HSE06 gives Mg2Mn2S3Se (Cm, #8) (+2% uniaxial strain parallel to [001]) a longest Mn–neighbour distance in the first coordination sphere of 2.537 Å and a ⟨ε⊥⟩ of -0.658 %.
MS-B86bl gives LiLuNiPb (F-43m) a cell volume per atom of 17.3 Å^3/atom.
PBE0 gives ScAgSe2 (R-3m, #166) a calculated minimum vertical band gap of 3.213 eV.
PET-OMat-S (machine-learned potential) predicts that Cu2SnTe3 (Imm2, #44) (under 2 GPa pressure) has a cell volume per atom of 28.3 Å^3/atom.
r2SCAN+rVV10 predicts that ScSb3Se6 (R-3m) (+0.5% biaxial strain in the (0001) plane) has an a of 4.008 Å, a cell length c of 115.3 Å, a theoretical density of 5.489 g/cm³, a mean nearest-neighbor separation of 2.783 Å, a minimum distance from Sc to its nearest neighbors of 2.634 Å and a longest Sc–neighbour distance in the first coordination sphere of 2.877 Å.
LDA predicts that PtS2 (R-3m) (at 4 GPa) has a cell volume per atom of 19.5 Å^3/atom. When PtS2 (P-3m1) at ambient pressure is measured, the volume is 18.26 Å³/atom (diffraction).
r²SCAN gives CoAg7 (Fm-3m, #225) (constrained to the CoPd7 lattice) an average DOS within approximately ±0.2 eV of the Fermi level of 0.280 states/eV per atom, a spin polarisation near the Fermi level of -9.92 % and a maximum local spin moment of 1.993 μB.
SOGGA gives Cu2HgSiS4 (Pmn21) a calculated minimum vertical band gap of 0.570 eV.
OFR2 gives Mo2CAs (Pmm2) a formation energy from the elements of -0.04 eV/atom.
MS-PBEl gives PtSbS (P213, #198) (under 6 GPa pressure) a cell volume per atom of 19.0 Å^3/atom.
HSE06 gives Co2IrNi (P4/mmm, #123) a calculated energy band gap of 0.00 eV.
HSE06 gives TaCo (Immm, #71) a transverse wave speed cT in a polycrystalline solid of 2.519 km s⁻¹ and a ΘD (elastic) of 349.1 K.
HSE06 predicts that Hg2Zn2S3Te (Cm) has an E_onset (α = 10 μm⁻¹) of 2.588 eV, a 589 nm reflectivity of 23.73 %, a refractive index at 589 nm of 2.863, an absorption index k at 589 nm of 0.301, a refractive index at 193 nm of 2.476 and an absorption index k at 193 nm of 1.836.
r2SCAN-L gives RaO10 (P4/mmm, #123) an average DOS within approximately ±0.4 eV of the Fermi level of 0.968 states/eV per atom.
PBEsol predicts that B2 PbTe has an average DOS within approximately ±0.2 eV of the Fermi level of 0.638 states/eV per atom and a mean Fermi velocity ⟨vF⟩ of 6.854 10⁵ m/s.
PBEsol+SOC predicts that V5Au7 (C2/m, #12) (remark: doubtful) has an average DOS within approximately ±0.4 eV of the Fermi level of 1.159 states/eV per atom, a maximum local spin moment of 1.671 μB and a max. abs. orbital moment on a single atom of 0.040 μB.
SevenNet-0 (machine-learned potential) predicts that CsKSe (P4/nmm, #129) has a bulk modulus K of 14 GPa.
PBEsol predicts that RhNi4 (I4/mmm, #139) (biaxial ε∥ = -2%, (001) plane) has a cell volume per atom of 11.0 Å^3/atom.
RPA@r2SCAN gives AgBiSe2 (R3m) (remark: doubtful: it includes the strain energy of another functional's geometry) a formation energy from the elements of -0.14 eV/atom. Experimentally, AgBiSe2 (P-3m1) has a formation enthalpy of -94.1 kJ/mol (298 K, EMF).
HISS predicts that Ti3Si (Fm-3m) has a calculated energy band gap of 0.00 eV.
PET-MAD-S 1.6 (machine-learned potential) predicts that Lu3Se2S (Immm, #71) has a formation energy from the elements of -1.94 eV/atom.
PBEsol predicts that ordered Sc0.5Ga0.5N (P3m1, #156) (under 6 GPa pressure) (remark: without LO-TO splitting) has a highest Γ-point phonon frequency of 638 cm^-1.
HISS predicts that Mn7CuO8 (P4/mmm, #123) (remark: not the ground state) has a magnetic moment per atom of 2.25 μ_B/atom.
r2SCAN+rVV10 predicts that KAlO2 (Pbca, #61) (remark: doubtful) has a hole eff. mass (directional harmonic avg.) of 3.607 m_e.